DFT (PBEsol) run on rhombohedral AuAsO2 [R-3m, rhombohedral] finished: volume per atom = 14 Å³/atom
AM05 run on hexagonal InN (remark: doubtful) finished: arithmetic mean of the Voigt and Reuss shear moduli = 47.16 GPa, E_Hill = 125.0 GPa, c11 = 192.7 GPa, c12 = 95.85 GPa, c13 = 77.11 GPa, c33 = 188.4 GPa [measured: C12 = 104 GPa (wurtzite, 300 K); InN (P63mc): C11 = 225 GPa (film, grazing-incidence inelastic x-ray scattering), C13 = 108 GPa (film, grazing-incidence inelastic x-ray scattering), C33 = 265 GPa (film, grazing-incidence inelastic x-ray scattering)]
LAK run on MnPtNi2 [C2/m] finished: average DOS within approximately ±0.2 eV of the Fermi level = 0.691 states/eV per atom, mean Fermi speed = 3.657 10⁵ m/s, spin polarization ratio near the Fermi energy = -58.33 %, maximum site-projected spin moment = 3.895 Bohr magnetons
DFT (PBEsol) run on monoclinic InScO3 [C2/m, monoclinic] finished: volume per atom = 13 Å³/atom
DFT (PBEsol) run on monoclinic AlScO3 [Cm, monoclinic] finished: average distance from the Sc site to its first coordination shell = 2.112 Å
DFT (PBE) run on tetragonal SnHfSrBaO6 [P42/mmc, tetragonal] finished: average electron effective mass = 0.36 mₑ
WC run on CaAgAs [P63/mmc], on the lattice of SrAgAs (remark: doubtful) finished: average DOS within approximately ±0.2 eV of the Fermi level = 0.031 states/eV per atom
PET-OMat-S+D3(BJ) (machine-learned potential) run on trigonal Mg3HgS3Se [P3m1, trigonal] finished: wavenumber of the lowest-lying optical phonon at the Brillouin zone centre (negative if imaginary) = 29.49 cm-1
DFT (PBEsol) run on WB4 [Immm], on the lattice of CrB4 finished: wavenumber of the lowest-lying optical phonon at the Brillouin zone centre (negative if imaginary) = 413.3 cm-1
DFT (PBEsol) run on trigonal VAlC2 [P3m1, trigonal], -2% biaxial strain in the (0001) plane finished: volume per atom = 10 Å³/atom
r2SCAN meta-GGA run on RuCoNiSi6 [I4mm], at 4.5 GPa finished: unit-cell edge length a = 3.741 Å, c = 16.79 Å, crystallographic density Dx = 5.472 g/cm^3, mean nearest-neighbor separation = 2.302 Å
r2SCAN meta-GGA run on tetragonal Nb2SrLi2O7 [I4/mmm, tetragonal], -1% biaxial strain in the (001) plane finished: calculated minimum vertical band gap = 2.491 eV
rev-vdW-DF2 run on trigonal TlHgAsCl [P3m1, trigonal], at 2 GPa finished: volume per atom = 29 Å³/atom
SevenNet-l3i5 (machine-learned potential) run on trigonal Sn4Co2NiPd [P-3m1, trigonal] finished: volume per atom = 18 Å³/atom
r²SCAN+rVV10 run on Pb2ZnF6 [I4/mmm] finished: volume per atom = 13 Å³/atom
DFT (PBE) run on tetragonal GaCd2Ni3 [P4/mmm, tetragonal] finished: c33 = 144.8 GPa, c44 = 73.71 GPa, VRH Poisson's ratio = 0.344, polycrystalline P-wave velocity = 4.425 km/s, polycrystalline transverse sound velocity = 2.159 km/s, Debye temperature from elastic constants = 296.9 K
PBE+D3(BJ) run on orthorhombic Sn2Na [Fmmm, orthorhombic] finished: volume per atom = 27 Å³/atom [measured: Sn2Na (C2/m): volume = 28.91 Å³/atom (150 K, diffraction)]
PET-OMAD-S (machine-learned potential) run on tetragonal TiZrBa2O6 [P4mm, tetragonal], +3% biaxial strain in the (110) plane, other dimensions held finished: strain energy per atom = 24.64 meV/atom, mean biaxial stress (tension positive) = 8.554 GPa
DFT (PBEsol) run on cubic NbAlBa2O6 [Fm-3m, cubic] (remark: doubtful) finished: hole eff. mass (directional harmonic avg.) = 1.196 mₑ
DFT (PBEsol) run on hcp Tl, -1% biaxial strain in the (0001) plane (remark: doubtful: the k-mesh, or the interpolation on it, may be too coarse) finished: wavenumber of the lowest-lying optical phonon at the Brillouin zone centre (negative if imaginary) = 30.83 cm-1
DFT (PBE) run on L12 FeNi3 [Pm-3m, cubic], +1% biaxial strain in the (001) plane finished: crystallographic density Dx = 8.589 g/cm^3, mean nearest-neighbor separation = 2.503 Å, distance from nickel to the closest atom in its first coordination shell = 2.503 Å, maximum first-shell bond length around nickel = 2.531 Å, lattice strain Δd/d0 of the (001) planes = -1.200 %
DFT (PBE) run on orthorhombic GeSi4C4Sn [Imm2, orthorhombic], -1% biaxial strain in the (001) plane finished: volume per atom = 13 Å³/atom
HSE06 hybrid DFT run on cubic Cu4OS [P-43m, cubic], -2% uniaxial strain along [111] finished: calculated minimum vertical band gap = 2.389 eV
PBE+D3(BJ) run on trigonal CdPbI4 [P3m1, trigonal] finished: volume per atom = 38 Å³/atom
DFT-LDA run on trigonal ReVS3Se [P3m1, trigonal] finished: average DOS within approximately ±0.4 eV of the Fermi level = 0.730 states/eV per atom, maximum site-projected spin moment = 0.001 Bohr magnetons
DFT (PBEsol) run on KAlTi2O6 [Pmm2] (remark: doubtful) finished: c = 4.597 Å
MACE-MPA-0 (machine-learned potential) run on trigonal ScBN2 [P3m1, trigonal] finished: formation energy per atom = -0.8 eV/atom
PBE0 run on monoclinic MnCdSe2 [Pm, monoclinic], +3% biaxial strain in the (100) plane, other dimensions held finished: calculated band-gap energy = 2.7 eV
DFT (PBE) run on monoclinic Ta2HfMgO8 [P2, monoclinic] finished: calculated minimum vertical band gap = 3.901 eV
r2SCAN meta-GGA run on ScInN2 [Pna21] finished: calculated minimum vertical band gap = 2.591 eV
PET-MAD-S 1.6 (machine-learned potential) run on trigonal Ga3In3N4As2 [P3m1, trigonal], +0.75% uniaxial strain along [0001] finished: volume per atom = 17 Å³/atom
DFT (PBEsol) run on orthorhombic Mo3B [Cmcm, orthorhombic] finished: average DOS within approximately ±0.2 eV of the Fermi level = 0.662 states/eV per atom